DFT results

DFT-HSE06 run on dolomite calcium magnesium dicarbonate finished: calculated minimum vertical gap between the valence and conduction bands = 7.68 eV
DFT-HSE06 run on BaCu3InS4 (Ama2) finished: calculated minimum vertical gap between the valence and conduction bands = 2.01 eV, mass per unit volume = 4.93 g/cc, energy above the lowest-energy combination of other phases = 2 meV per atom; vs measured: band gap 2.02 eV (UV-vis diffuse reflectance)
DFT-HSE06 run on Mg₄B₆O₁₃ (I4̄3m) finished: calculated minimum vertical gap between the valence and conduction bands = 6.96 eV
DFT-HSE06 run on AuAlSiSe₄ (I4̄) finished: calculated minimum vertical gap between the valence and conduction bands = 2.62 eV, calculated band gap including spin-orbit coupling = 2.38 eV
DFT-HSE06 run on MgCN2 (R-3m) finished: calculated minimum vertical gap between the valence and conduction bands = 5.90 eV
DFT-HSE06 run on RaMnGaN₄ (I4̄) finished: calculated minimum vertical gap between the valence and conduction bands = 1.52 eV
DFT-HSE06 run on LiTiRhSn (F-43m) finished: calculated minimum vertical gap between the valence and conduction bands = 2.08 eV
DFT-HSE06 run on CsCu3S2 (P-3m1) finished: calculated minimum vertical gap between the valence and conduction bands = 2.88 eV
DFT-r2SCAN run on arsenopyrite-type RuSbS finished: calculated minimum vertical gap between the valence and conduction bands = 1.25 eV
DFT-HSE06 run on BaMgAs₂O₇ (P2₁/c) finished: calculated minimum vertical gap between the valence and conduction bands = 5.74 eV
DFT-HSE06 run on calcium hydride bromide (CaHBr) (P4/nmm) finished: calculated minimum vertical gap between the valence and conduction bands = 5.22 eV
DFT-HSE06 run on Y₆PtI₁₀ (P1̄) finished: calculated minimum vertical gap between the valence and conduction bands = 1.22 eV
r2SCAN+rVV10 run on MgSiTe₃ (Fdd2) finished: calculated minimum vertical gap between the valence and conduction bands = 0.79 eV
DFT-HSE06 run on OsSbS (P2₁/c) finished: calculated minimum vertical gap between the valence and conduction bands = 2.04 eV; vs measured: band gap 1.2 eV (thermal gap, from data above 700 K, resistivity vs temperature)
DFT-HSE06 run on CsNb₂HO₅ (I4₁md) finished: calculated minimum vertical gap between the valence and conduction bands = 4.07 eV
DFT-r2SCAN run on lithium metagermanate (Li₂GeO₃) (C2/c) finished: calculated minimum vertical gap between the valence and conduction bands = 5.53 eV; vs measured: Li2GeO3 (Cmc21): optical gap 6.0 eV
DFT-HSE06 run on antimony(III) iodide (SbI₃) (C2/m) finished: calculated minimum vertical gap between the valence and conduction bands = 2.33 eV; vs measured: SbI3 (R-3): band gap 2.3 eV
DFT-HSE06 run on Rb₂HfBr₆ (P6₃mc) finished: calculated minimum vertical gap between the valence and conduction bands = 4.28 eV
DFT-HSE06 run on vanadia (V₂O₅) (P4/n) finished: calculated minimum vertical gap between the valence and conduction bands = 2.56 eV; vs measured: V2O5 (Pmmn): smallest direct gap 2.3 eV (powder, diffuse reflectance)
DFT-HSE06 run on CuGeI2 (P-3m1) finished: calculated minimum vertical gap between the valence and conduction bands = 0.17 eV
DFT-HSE06 run on AlIBr₂ (Cm) finished: calculated minimum vertical gap between the valence and conduction bands = 3.61 eV
DFT-r2SCAN run on zircon terbium orthovanadate (remark: 4f levels left out) finished: calculated minimum vertical gap between the valence and conduction bands = 3.35 eV
DFT-HSE06 run on cation-ordered orthorhombic zinc titanium nitride finished: calculated minimum vertical gap between the valence and conduction bands = 3.98 eV
DFT-HSE06 run on SrMg₂Cl₆ (P3̄1m) finished: calculated minimum vertical gap between the valence and conduction bands = 6.96 eV